Formula, Space group, Case, Method, Result, experiment
monoclinic Pb7STe6, C2/m, under biaxial strain of +0.5% in the (001) plane, r²SCAN, unit-cell parameter a 15.22 Å; b 4.592 Å; unit-cell edge length c 13.64 Å; mass per unit volume 7.878 g/cc; mean NN distance 3.167 Å; shortest bond length from S to its first coordination sphere 3.060 Å, -
double perovskite Ca2MgWO6, -, -, r²SCAN, unit-cell parameter a 5.414 Å; b 5.562 Å; unit-cell edge length c 9.412 Å; mass per unit volume 5.495 g/cc; mean NN distance 2.022 Å; angle β between the conventional lattice vectors a and c 125.0 °, "a = 5.42, b = 5.548 Å (powder diffraction, on the paper's own axes)"
orthorhombic TaTiMn4B2, Amm2, under uniaxial strain of +2.4% in the [100] direction, GGA-PBEsol, unit-cell parameter a 6.756 Å; b 2.904 Å; unit-cell edge length c 8.686 Å; mass per unit volume 9.165 g/cc; mean NN distance 2.162 Å; shortest bond length from B to its first coordination sphere 2.092 Å, -
monoclinic Ti2HfS4Se2, Cm, under an applied pressure of 2 GPa, r2SCAN+D3(BJ), unit-cell parameter a 18.16 Å; b 3.498 Å; unit-cell edge length c 5.692 Å; mass per unit volume 5.146 g/cc; mean NN distance 2.453 Å; shortest bond length from Hf to its first coordination sphere 2.495 Å, -
rhombohedral Ge2S3H2, R-3, under an applied pressure of 3 GPa, HSE06+D3, unit-cell parameter a 9.235 Å; unit-cell edge length c 20.58 Å; mass per unit volume 3.191 g/cc; mean NN distance 1.808 Å; shortest bond length from H to its first coordination sphere 1.503 Å; largest H–ligand distance in the first coordination shell 1.520 Å, -
tetragonal MnFe3PtNi3, P-4m2, -, GGA-PBEsol, unit-cell parameter a 3.554 Å; unit-cell edge length c 7.224 Å; mass per unit volume 10.80 g/cc; mean NN distance 2.485 Å, -
Sc2Pd2Pb, P4/mbm, +3% biaxial strain in the (110) plane, r²SCAN, unit-cell parameter a 7.661 Å; unit-cell edge length c 3.420 Å; mass per unit volume 8.453 g/cc; mean NN distance 2.821 Å; shortest bond length from Pb to its first coordination sphere 2.964 Å; largest Pb–ligand distance in the first coordination shell 3.420 Å, -
tetragonal BaAgZn6, P4/mmm, -, r²SCAN, unit-cell parameter a 4.527 Å; unit-cell edge length c 8.018 Å; mass per unit volume 6.441 g/cc; mean NN distance 2.720 Å, -